Computed values

| crystal | space group | functional | volume per atom [Å3/atom] | expt. |
|---|---|---|---|---|
| FeMn | Pmma, no. 51 | r2SCAN | 13.4 | - |
| AlGaInSb3 | Imm2, no. 44 | r²SCAN+rVV10 | 30.7 | - |
| Ti2MnMgO6 | R3, no. 146 | HSE06 | 10.5 | - |
| Al2SrAs2O7 | R32, no. 155 | r2SCAN | 15.4 | - |
| KC3O5N4H | P-1 | r2SCAN | 12.4 | volume = 12.18 Å³/atom (173 K, diffraction) |
| ZnTi2N | Cmcm, no. 63 | r2SCAN | 12.7 | - |
| MoVTa | Imma, no. 74 | r2SCAN | 15.9 | - |
| V2NbO6 | P4_2/mnm, no. 136 | r2SCAN | 10.5 | - |